First-principles data

V2GeO4F2 (space group Pnma) (-1% biaxial strain in the (100) plane) was studied in r²SCAN, where its largest single-site spin moment (m_max) equals 1.522 μB and its energy difference ΔE with respect to the unstrained lattice equals 1.234 meV per atom.
Within PW91, FeNbO4 (space group Cmmm) (remark: not the ground state) is found to have a largest single-site spin moment (m_max) of 3.859 μB.
Tl3CeF6 (space group Fm-3m) (pressurized to 2 GPa) was studied in PBEsol, where its largest single-site spin moment (m_max) equals 0.636 μB.
ZrCr2Nb2N5 (space group Imm2) was studied in r²SCAN (remark: not the ground state; doubtful: differences from other cells or methods may come from unequal k-meshes, smearings or other settings), where its largest single-site spin moment (m_max) equals 2.420 μB.
FeCoMn4O8 (space group F-43m) was studied in PBE+U, where its largest single-site spin moment (m_max) equals 4.190 μB.
Within PBE, SrRuO3 (space group Imma) (remark: doubtful) is found to have a largest single-site spin moment (m_max) of 1.360 μB. Measurements on SrRuO3 (perovskite, Pnma) find an ordered moment of 1.4 μB (for Ru, neutron diffraction).
Within LDA, HfTi2VO8 (space group Pm) (+1.6% uniaxial strain along [100]) is found to have a largest single-site spin moment (m_max) of 0.935 μB.
Within AM05, cubic LaCrO3 (remark: not the ground state) is found to have a largest single-site spin moment (m_max) of 2.630 μB. In experiments on LaCrO3 (perovskite, Pnma), the ordered moment is 2.8 μB (for Cr).
Gd4CoGa12 (space group Im-3m) was studied in PBE+U, where its largest single-site spin moment (m_max) equals 6.930 μB.
Within PBE+U, CsCuCrF6 (space group C2/c) is found to have a largest single-site spin moment (m_max) of 2.900 μB.
Cu2SeSO8 (space group Amm2) (biaxially strained by -3% in the (001) plane, cell otherwise fixed) was studied in PBEsol, where its largest single-site spin moment (m_max) equals 0.648 μB, its energy difference ΔE with respect to the unstrained lattice equals 14.13 meV per atom and its avg. in-plane stress (+ = tension) equals -6.497 GPa.
rhombohedral CrCl3 (space group R-3) was studied in r²SCAN+rVV10, where its largest single-site spin moment (m_max) equals 2.700 μB. As measured, it has an ordered moment of 2.86 μB (single crystal, for Cr, 5.5 K, single-crystal neutron diffraction).